Crystal & Space group & Functional & Result & observed \\
\hline
ZrSi2 & Pnma, #62 & r²SCAN & intraband plasma frequency Ωp 2.4 eV; rms electron speed at EF 0.55 ×10⁶ m/s; logarithmic average phonon frequency ω_log 25 meV; α²F(ω)/ω-weighted RMS phonon energy 30 meV; λ⟨ω²⟩ 140 meV²; phonon energy at which the cumulative electron-phonon coupling λ(ω) reaches half its total 27 meV & - \\
ScRu3C & Pm-3m & r²SCAN & intraband plasma frequency Ωp 4.4 eV; rms electron speed at EF 0.48 ×10⁶ m/s; logarithmic average phonon frequency ω_log 21 meV; α²F(ω)/ω-weighted RMS phonon energy 27 meV; λ⟨ω²⟩ 160 meV²; phonon energy at which the cumulative electron-phonon coupling λ(ω) reaches half its total 19 meV & - \\
TbCoSi2 & Cmcm, #63 & r²SCAN & ωp (E ∥ a) 5.0 eV; plasma frequency along the b axis 2.8 eV; Drude plasma energy ħω_p in the c direction 5.8 eV & - \\
ScS & P63/mmc & r²SCAN & intraband plasma frequency Ωp 2.8 eV; rms electron speed at EF 0.37 ×10⁶ m/s; density of states at the Fermi level for both spins 0.39 per eV per atom; λep 0.30; λtr 0.34; phonon energy ħω where cumulative λtr(ω) reaches λtr/2 22 meV & ScS (rocksalt, Fm-3m): electron–phonon coupling constant 0.61 (ceramic, by McMillan's formula, specific heat with McMillan formula) \\
GaTi4N3 & P63/mmc & r²SCAN & intraband plasma frequency Ωp 1.7 eV; rms electron speed at EF 0.29 ×10⁶ m/s; density of states at the Fermi level for both spins 0.14 per eV per atom; λep 0.13; λtr 0.14; phonon energy ħω where cumulative λtr(ω) reaches λtr/2 33 meV & - \\
Rb2Au3 & Immm, #71 & r²SCAN & intraband plasma frequency Ωp 4.0 eV; rms electron speed at EF 0.97 ×10⁶ m/s; logarithmic average phonon frequency ω_log 6.1 meV; α²F(ω)/ω-weighted RMS phonon energy 7.2 meV; λ⟨ω²⟩ 14 meV²; phonon energy at which the cumulative electron-phonon coupling λ(ω) reaches half its total 6.3 meV & - \\
WCoP2 & P63/mmc, #194 & PBEsol + SOC & intraband plasma frequency Ωp 4.4 eV; rms electron speed at EF 0.45 ×10⁶ m/s; density of states at the Fermi level for both spins 0.48 per eV per atom; λep 0.45; λtr 0.48; phonon energy ħω where cumulative λtr(ω) reaches λtr/2 17 meV & - \\
Ba2Mg5Zn5 & Pmmm & r²SCAN & intraband plasma frequency Ωp 4.5 eV; rms electron speed at EF 0.60 ×10⁶ m/s; density of states at the Fermi level for both spins 0.53 per eV per atom; λep 0.48; λtr 0.47; phonon energy ħω where cumulative λtr(ω) reaches λtr/2 10 meV & - \\
CaPd5Si2 & Immm, #71 & r²SCAN & intraband plasma frequency Ωp 4.4 eV; rms electron speed at EF 0.59 ×10⁶ m/s; density of states at the Fermi level for both spins 0.36 per eV per atom; λep 0.33; λtr 0.30; phonon energy ħω where cumulative λtr(ω) reaches λtr/2 12 meV & - \\
BaPdSn3 & I4mm & r²SCAN & intraband plasma frequency Ωp 4.6 eV; rms electron speed at EF 0.81 ×10⁶ m/s; density of states at the Fermi level for both spins 0.34 per eV per atom; λep 0.36; λtr 0.36; phonon energy ħω where cumulative λtr(ω) reaches λtr/2 10 meV & - \\
Pd6Sn2As & P-62m, #189 & r²SCAN & ωp (E ∥ a) 4.3 eV; Drude plasma energy ħω_p in the c direction 4.3 eV & - \\
La3TiSb5 & P63/mcm, #193 & r²SCAN & intraband plasma frequency Ωp 3.1 eV; rms electron speed at EF 0.53 ×10⁶ m/s; logarithmic average phonon frequency ω_log 12 meV; α²F(ω)/ω-weighted RMS phonon energy 15 meV; λ⟨ω²⟩ 77 meV²; phonon energy at which the cumulative electron-phonon coupling λ(ω) reaches half its total 13 meV & - \\